DFT results

Formula, Space group, Method, Formation enthalpy [eV per atom], experimental value
rhombohedral Sn₂BiAgSe₄, "R3m, #160", HSEsol, -0.35, -
trigonal TiZr₂S₆, "P3̄1m, #162", r²SCAN+rVV10, -1.68, -
cubic ZrPa₃S₄, "Pm3̄m, #221", DFT (r2SCAN), -1.73, -
w-boron nitride, -, vdW-DF-cx, -1.34, "formation enthalpy -263.2 kJ/mol (powder, 298.15 K, fluorine bomb calorimetry)"
rhombohedral MnMoB₂O₆, "R3̄, #148", r²SCAN+U, -2.38, -
rhombohedral Y₃LaP₄, "R3̄m, #166", r²SCAN+rVV10, -1.85, -
cubic Ta₂BaNaO₆, "Fm3̄m, #225", DFT (r2SCAN), -3.03, -
tetragonal SnRb₂I, "I4̄2m, #121", r²SCAN+rVV10, -0.99, -